DFT results

We ran SCAN+rVV10 on FrInO2 (space group I-42d) and found that its heat of formation is -1.7 eV per atom. Experimentally, unstrained Ga2O3 (C2/m) has a volume of 10.44 Å³/atom (273 K, diffraction). We ran vdW-DF2 on beta-Ga2O3 (uniaxially strained by -2.4% along [100]) and found that its mean atomic volume is 11 Å3/atom. When Ga2AlInP4 (space group Amm2) is calculated with PBEsol (remark: without LO-TO splitting), the ω_max(Γ) is 413 1/cm. When IrPdCuGa intermetallic (space group F-43m) (-1% isotropic strain within the (001) plane) is calculated with r²SCAN, the DOS near EF (about ±0.2 eV) is 0.329 states/eV per atom, the mean carrier speed at the Fermi energy is 6.013 10⁵ m/s, the energy relative to the unstrained structure is 1.423 meV/atom and the average of the two in-plane principal stresses (tension taken as positive) is -1.735 GPa.